Lattice constant c: calculated and measured

U2Ni2Sn (P4/mbm). Calculations give 4.031 Å with PBEsol. Experiment gives 3.643 Å (Mo2FeB2 type, powder, X-ray diffraction) and 3.691 Å (X-ray diffraction).

CuIr2S4 (I41/amd). Calculations give 9.932 Å with PBE. In the lab it is 10.026 Å (10 K, diffraction).

Ba2IrO4 (I4/mmm). Calculations give 13.35 Å with r2SCAN, 13.19 Å with PBEsol and 13.06 Å with LDA. In the lab it is 13.333 Å (K2NiF4-type layered perovskite, tetragonal).

CeSi2 (I41/amd). Calculations give 14.06 Å with PBEsol and 14.05 Å with r2SCAN. Measurements give 13.84 Å (diffraction).